First-principles data

Compound, Space group, Case, Method, Remark, Result, experiment
As3PTe6, No. 6, -, r2SCAN meta-GGA, doubtful: the gap is so narrow that the bands may be crossed or inverted, "theoretical direct gap E_g,dir 0.139 eV", -
Hg3HfTi2N6, C2/m, -, RS-DDH, -, "theoretical direct gap E_g,dir 1.720 eV", -
ordered Cd0.625Hg0.375S, No. 156, "-3% biaxial strain in the (0001) plane, other dimensions held", HSE06 hybrid DFT, -, "theoretical direct gap E_g,dir 1.296 eV; strain energy per atom 20.71 meV per atom; mean in-plane stress (negative in compression) -4.553 GPa", -
Pb3CdSe4, No. 166, -, HSE06 hybrid DFT, -, "theoretical direct gap E_g,dir 0.820 eV", -
NaAgIn2S4, No. 82, -, HSE06 hybrid DFT, -, "theoretical direct gap E_g,dir 2.241 eV", -
AgAlSiSe4, No. 82, -, HSE06 hybrid DFT, -, "theoretical direct gap E_g,dir 3.384 eV", -
YTeCl, No. 129, -, HSE06 hybrid DFT, -, "theoretical direct gap E_g,dir 1.254 eV", -
Be2Hg2ZnS5, I-4m2, -, HSE06 hybrid DFT, -, "theoretical direct gap E_g,dir 2.083 eV", -
Y2Sc2GaN5, Immm, on the lattice of Y2Sc2InN5, r²SCAN+rVV10, -, "theoretical direct gap E_g,dir 1.164 eV", -
MgZnO2, P-4m2, at 3 GPa, DSH, -, "theoretical direct gap E_g,dir 5.197 eV", "MgZnO2 (alloy, P63mc): band gap 4.5 eV (film)"
ZrPtGe, No. 216, -1.5% biaxial strain in the (001) plane, HSE06 hybrid DFT, -, "theoretical direct gap E_g,dir 2.418 eV", -
TlGaSSe, No. 12, -3% uniaxial strain along [100], SCAN+rVV10, -, "theoretical direct gap E_g,dir 1.133 eV", -